Computed values

Task: estimate the PET-OMat-S (machine-learned potential) result for 2H delafossite silver aluminium oxide (pressure: 2 GPa).
Answer: mean lattice thermal conductivity at 300 K 38.27 W/(m K), lattice thermal conductivity across the c axis at 300 K 40.55 W/(m K), lattice thermal conductivity along the c axis at 300 K 33.70 W/(m K) and mean lattice thermal conductivity at 300 K with a single isotope of each element 38.80 W/(m K)

Task: estimate the PET-OMat-S (machine-learned potential) result for Ruddlesden-Popper dibarium stannate (uniaxial [001] strain of +0.8%).
Answer: mean lattice thermal conductivity at 300 K 3.778 W/(m K), lattice thermal conductivity across the c axis at 300 K 4.453 W/(m K), lattice thermal conductivity along the c axis at 300 K 2.426 W/(m K) and mean lattice thermal conductivity at 300 K with a single isotope of each element 3.791 W/(m K)

Task: estimate the PET-OMAD-S+D3(BJ) (machine-learned potential) result for zhangpeishanite (BaFCl).
Answer: mean lattice thermal conductivity at 300 K 3.509 W/(m K), lattice thermal conductivity across the c axis at 300 K 4.035 W/(m K), lattice thermal conductivity along the c axis at 300 K 2.456 W/(m K) and mean lattice thermal conductivity at 300 K with a single isotope of each element 3.528 W/(m K)

Measurements on CdS (phase not stated) find a thermal conductivity of 0.16 W/(cm K) (300 K, lattice part).
Q: What does DFT-PBEsol give for zinc-blende CdS (F-43m)?
A: The mean lattice thermal conductivity at 300 K is 15.78 W/(m K) and the mean lattice thermal conductivity at 300 K with a single isotope of each element is 16.66 W/(m K).

Q: What does PET-MAD-S 1.6 (machine-learned potential) give for cubic B4AsN3 (P-43m)?
A: The mean lattice thermal conductivity at 300 K is 39.36 W/(m K) and the mean lattice thermal conductivity at 300 K with a single isotope of each element is 40.65 W/(m K).

In experiments on ZnO (P63mc), the thermal conductivity is 60 W/(m K) (300 K).
Task: estimate the PET-OMat-S (machine-learned potential) result for B3 zinc monoxide.
Answer: mean lattice thermal conductivity at 300 K 51.49 W/(m K) and mean lattice thermal conductivity at 300 K with a single isotope of each element 56.70 W/(m K)

As measured, ZnS (cubic, F-43m) has a thermal conductivity of 27 W/(m K) (single crystal, undoped). As measured, unstrained ZnS (F-43m) has a thermal conductivity of 27 W/(m K) (m-ZnS grade).
Task: estimate the PET-OMat-S (machine-learned potential) result for zinc-blende ZnS (F-43m) (ε_biax = +1.5% in the (001) plane).
Answer: mean lattice thermal conductivity at 300 K 29.40 W/(m K), lattice thermal conductivity across the c axis at 300 K 28.86 W/(m K), lattice thermal conductivity along the c axis at 300 K 30.46 W/(m K) and mean lattice thermal conductivity at 300 K with a single isotope of each element 31.76 W/(m K)

When LiF (cubic, Fm-3m) at ambient pressure is measured, the thermal conductivity is 11.3 W/(m K).
Q: What does DFT-PBEsol give for cubic lithium fluoride (Fm-3m) (pressure: 1.5 GPa) (remark: doubtful)?
A: The mean lattice thermal conductivity at 300 K is 15.67 W/(m K) and the mean lattice thermal conductivity at 300 K with a single isotope of each element is 15.79 W/(m K).

Task: estimate the PET-OMAD-S+D3(BJ) (machine-learned potential) result for trigonal InGaAlP3 (P3m1) (uniaxial [0001] strain of +2.4%).
Answer: mean lattice thermal conductivity at 300 K 31.27 W/(m K), lattice thermal conductivity across the c axis at 300 K 35.41 W/(m K), lattice thermal conductivity along the c axis at 300 K 23.01 W/(m K) and mean lattice thermal conductivity at 300 K with a single isotope of each element 31.78 W/(m K)

Experimentally, unstrained CuAlO2 (delafossite, R-3m) has a thermal conductivity of 3.5 W/(m K) (298 K, bulk material) and a thermal conductivity of 3.5 W/(m K) (298 K).
Q: What does PET-OMat-S (machine-learned potential) give for delafossite copper aluminum dioxide (R-3m) (ε_biax = -2% in the (0001) plane)?
A: The mean lattice thermal conductivity at 300 K is 64.19 W/(m K), the lattice thermal conductivity across the c axis at 300 K is 59.03 W/(m K), the lattice thermal conductivity along the c axis at 300 K is 74.51 W/(m K) and the mean lattice thermal conductivity at 300 K with a single isotope of each element is 65.06 W/(m K).

Experimentally, SrF2 (Fm-3m) has a thermal conductivity of 8.3 W/(m K) (cubic, single crystal, 300 K).
Q: What does PET-MAD-S 1.6+D3(BJ) (machine-learned potential) give for cubic strontium difluoride (Fm-3m)?
A: The mean lattice thermal conductivity at 300 K is 9.823 W/(m K) and the mean lattice thermal conductivity at 300 K with a single isotope of each element is 9.838 W/(m K).

Q: What does PET-MAD-S 1.6 (machine-learned potential) give for rhombohedral B2AsSb (R3m)?
A: The mean lattice thermal conductivity at 300 K is 257.4 W/(m K), the lattice thermal conductivity across the c axis at 300 K is 305.7 W/(m K), the lattice thermal conductivity along the c axis at 300 K is 160.6 W/(m K) and the mean lattice thermal conductivity at 300 K with a single isotope of each element is 316.4 W/(m K).

Q: What does PET-MAD-S 1.6 (machine-learned potential) give for tetragonal cadmium diarsenide (I4122) (pressure: 0.5 GPa)?
A: The mean lattice thermal conductivity at 300 K is 3.153 W/(m K), the lattice thermal conductivity across the c axis at 300 K is 2.497 W/(m K), the lattice thermal conductivity along the c axis at 300 K is 4.466 W/(m K) and the mean lattice thermal conductivity at 300 K with a single isotope of each element is 3.173 W/(m K).

Q: What does PET-OMat-S (machine-learned potential) give for CaAl2Si2-type BaMg2As2?
A: The mean lattice thermal conductivity at 300 K is 4.340 W/(m K), the lattice thermal conductivity across the c axis at 300 K is 4.645 W/(m K), the lattice thermal conductivity along the c axis at 300 K is 3.729 W/(m K) and the mean lattice thermal conductivity at 300 K with a single isotope of each element is 4.382 W/(m K).

In experiments on TiO2 (I41/amd), the thermal conductivity is 13.9 W/(m K) (film, 345 nm, in the basal plane, 295 K, beam-offset time-domain thermoreflectance) and the thermal conductivity is 4.3 W/(m K) (film, 345 nm, along c, 295 K, time-domain thermoreflectance). In experiments on TiO2 (anatase, I41/amd), the thermal conductivity is 5.7 W/(m K) (300 nm polycrystalline sputtered film, through-thickness, electrical conductivity below 3 S/m, pulsed light heating thermoreflectance).
Task: estimate the PET-MAD-S 1.6 (machine-learned potential) result for anatase TiO2 (I41/amd) (+3% biaxial strain in the (110) plane).
Answer: mean lattice thermal conductivity at 300 K 6.768 W/(m K), lattice thermal conductivity across the c axis at 300 K 8.246 W/(m K), lattice thermal conductivity along the c axis at 300 K 3.810 W/(m K) and mean lattice thermal conductivity at 300 K with a single isotope of each element 6.781 W/(m K)

Task: estimate the DFT-PBEsol result for orthorhombic FeSeS (P21212) (2:2 superlattice).
Answer: mean lattice thermal conductivity at 300 K 21.39 W/(m K) and mean lattice thermal conductivity at 300 K with a single isotope of each element 23.30 W/(m K)

In experiments on unstrained BAs (F-43m), the thermal conductivity is 1160 W/(m K) (295 K, time-domain thermoreflectance). In experiments on unstrained BAs (zincblende, F-43m), the thermal conductivity is 1300 W/(m K) (single crystal, 298 K) and the thermal conductivity is 1300 W/(m K) (single crystal, 298 K, nearly defect-free).
Q: What does PET-OMat-S+D3(BJ) (machine-learned potential) give for c-boron monoarsenide (ε_biax = -1.5% in the (001) plane)?
A: The mean lattice thermal conductivity at 300 K is 1097 W/(m K), the lattice thermal conductivity across the c axis at 300 K is 1092 W/(m K), the lattice thermal conductivity along the c axis at 300 K is 1108 W/(m K) and the mean lattice thermal conductivity at 300 K with a single isotope of each element is 1232 W/(m K).

Q: What does PET-OMAD-S+D3(BJ) (machine-learned potential) give for wurtzite GeC (P63mc) (+2% biaxial strain in the (0001) plane)?
A: The mean lattice thermal conductivity at 300 K is 208.4 W/(m K), the lattice thermal conductivity across the c axis at 300 K is 210.2 W/(m K), the lattice thermal conductivity along the c axis at 300 K is 204.9 W/(m K) and the mean lattice thermal conductivity at 300 K with a single isotope of each element is 741.2 W/(m K).

In the lab, SiC (6H, P63mc) shows a thermal conductivity of 5 W/(cm K), a thermal conductivity of 4.9 W/(cm K) (single crystal, in the basal plane, 300 K, n-type, N impurity 1e17 per cm3, longitudinal heat flow) and a thermal conductivity of 273 W/(m K) (single crystal, along c, 300 K, semi-insulating).
Task: estimate the PET-MAD-S 1.6+D3(BJ) (machine-learned potential) result for 15R-carborundum.
Answer: mean lattice thermal conductivity at 300 K 403.5 W/(m K), lattice thermal conductivity across the c axis at 300 K 440.0 W/(m K), lattice thermal conductivity along the c axis at 300 K 330.5 W/(m K) and mean lattice thermal conductivity at 300 K with a single isotope of each element 445.9 W/(m K)

Experimentally, unstrained MgAl2O4 (spinel, Fd-3m) has a thermal conductivity of 15.1 W/(m K) (ceramic) and a thermal conductivity of 14.6 W/(m K) (300 K).
Task: estimate the PET-OMAD-S (machine-learned potential) result for MgAl2O4 spinel (Fd-3m) (-3% uniaxial strain along [001]).
Answer: mean lattice thermal conductivity at 300 K 30.39 W/(m K), lattice thermal conductivity across the c axis at 300 K 30.15 W/(m K), lattice thermal conductivity along the c axis at 300 K 30.87 W/(m K) and mean lattice thermal conductivity at 300 K with a single isotope of each element 30.74 W/(m K)

Task: estimate the PET-OMat-S (machine-learned potential) result for Si2N2O (Cmc21) (at 3 GPa).
Answer: mean lattice thermal conductivity at 300 K 69.50 W/(m K) and mean lattice thermal conductivity at 300 K with a single isotope of each element 70.52 W/(m K)

Q: What does PET-OMat-S (machine-learned potential) give for SrMg2As2 (P-3m1)?
A: The mean lattice thermal conductivity at 300 K is 5.721 W/(m K), the lattice thermal conductivity across the c axis at 300 K is 5.903 W/(m K), the lattice thermal conductivity along the c axis at 300 K is 5.358 W/(m K) and the mean lattice thermal conductivity at 300 K with a single isotope of each element is 5.779 W/(m K).

Q: What does PET-OMAD-S (machine-learned potential) give for trigonal Al3AsSb2 (P3m1) (uniaxial [0001] strain of -1.5%)?
A: The mean lattice thermal conductivity at 300 K is 25.66 W/(m K), the lattice thermal conductivity across the c axis at 300 K is 27.15 W/(m K), the lattice thermal conductivity along the c axis at 300 K is 22.68 W/(m K) and the mean lattice thermal conductivity at 300 K with a single isotope of each element is 26.00 W/(m K).

Measurements on B6As (R-3m) find a thermal conductivity of 1.2 W/(cm K) (boron carbide type, rhombohedral, 300 K, crystal orientation not reported) and a thermal conductivity of 1.2 W/(cm K), or 120 W/(m K) (rhombohedral).
Task: estimate the PET-OMat-S+D3(BJ) (machine-learned potential) result for rhombohedral boron subarsenide (R-3m).
Answer: mean lattice thermal conductivity at 300 K 119.5 W/(m K), lattice thermal conductivity across the c axis at 300 K 127.3 W/(m K), lattice thermal conductivity along the c axis at 300 K 103.8 W/(m K) and mean lattice thermal conductivity at 300 K with a single isotope of each element 128.7 W/(m K)